## Ba2CaRuO6 [Fm-3m, cubic]
vdW-DF2 results
remark: not the ground state; doubtful: it includes the strain energy of another functional's geometry
ΔEf: -2.61 eV per atom

## BaPtSi3 [I4mm, tetragonal]
HISS results
average DOS within approximately ±0.2 eV of the Fermi level: 0.281 states/eV per atom

## TlInF3 (110) [C2/m, monoclinic], t_film = 12.5 Å
r²SCAN results
calculated band gap: 2.82 eV

## V7W2Mo2 (001) [C2/m, monoclinic], t_film = 11.4 Å
optPBE-vdW results
average DOS within approximately ±0.2 eV of the Fermi level: 0.981 states/eV per atom

## TaW3S4Se4 [Imm2, orthorhombic], neutral tungsten-site vacancy (next to 4 S and 2 Se), cell size N_atoms = 24
rVV10 results
average DOS within approximately ±0.4 eV of the Fermi level: 0.258 states/eV per atom

## PrTiGe [P4/nmm, tetragonal]
SevenNet-l3i5 (machine-learned potential) results
volume per atom: 23.0 Å³/atom
expt.: volume 22.24 Å³/atom (diffraction)

## HfGeO4 (100) [P4/nbm, tetragonal], t_film = 12.7 Å
r²SCAN results
surface formation energy: 1.13 J/m^2

## NbS2Br2, iodine incorporated on the bromine sublattice in a sheet, 1 of 12 replaced
HSE06 results
VBM depth below vacuum: 6.26 eV

## ScZr2In3 (100) [Cmmm, orthorhombic], t_film = 8.8 Å
PBEsol results
average DOS within approximately ±0.2 eV of the Fermi level: 0.918 states/eV per atom

## K2CdGeSe4 [I-42m, tetragonal]
LDA results
me*: 0.47 m_e

## La2Rh3CuGa4 [P-4m2, tetragonal], indium incorporated on the gallium sublattice (site 2 of 3), 1 of 16 replaced
PBEsol results
ΔE_sub: 0.59 eV

## Cd5Hg3Te8 [P-4]
Stillinger-Weber (force field) results
shear modulus (VRH average): 17.73 GPa
VRH Young's modulus: 46.70 GPa
elastic stiffness constant C11: 60.61 GPa
elastic stiffness constant C12: 33.47 GPa
elastic stiffness constant C13: 33.39 GPa
elastic stiffness constant C33: 60.73 GPa

## α-FeMoO4, neutral native iron interstitial, cell size N_atoms = 24
r²SCAN results
remark: doubtful
displacement d_max of the most displaced host atom: 0.462 angstrom

## InGaAsSb [P4mm, tetragonal]
LDA results
volume per atom: 24.7 Å³/atom

## AuBS2 [P21]
PBE0 results
calculated band gap: 2.28 eV

## Hf4Ti2Si3Ge [Amm2, orthorhombic]
PET-OMat-S (machine-learned potential) results
volume per atom: 17.5 Å³/atom

## Sr2Au6Ge3 [P31m]
PBEsol results
average DOS within approximately ±0.4 eV of the Fermi level: 0.373 states/eV per atom

## Ga5Al3TeSe7 [P3m1]
DD-RSH-CAM results
calculated largest spacing between adjacent energy levels near the Fermi level: 1.429 eV
calculated E_gap (HOMO-LUMO): 1.429 eV

## Ag2HgGeSe3Te (010) [Cm, monoclinic], t_film = 12.6 Å
r²SCAN results
VBM depth below vacuum: 5.80 eV

## Zr3Mn2Zn [P4/mmm, tetragonal]
GAM results
average DOS within approximately ±0.2 eV of the Fermi level: 1.140 states/eV per atom

## Ga4AlAs5 [Cm], neutral As vacancy (site 3 of 5), 30-atom cell
LDA results
calculated largest spacing between adjacent energy levels near the Fermi level: 0.457 eV
calculated E_gap (HOMO-LUMO): 0.000 eV
expt.: Al0.2Ga0.8As (alloy, F-43m): band gap 1.7 eV (film, host layers of quantum well solar cell)

## LiHg2AlSe4 [I-4], neutral Al interstitial, 40-atom cell, from the pure elements
PET-OMat-S+D3(BJ) (machine-learned potential) results
defect formation energy: 0.91 eV

## RhPtAl2 [Cmmm, orthorhombic], neutral platinum-site vacancy, 32-atom supercell, referenced to the pure elements
WC results
remark: doubtful: it includes the strain energy of another functional's geometry
defect formation energy: 1.74 eV

## In5AlAs4Sb2 [Pm, monoclinic]
PBEsol results
volume per atom: 29.4 Å³/atom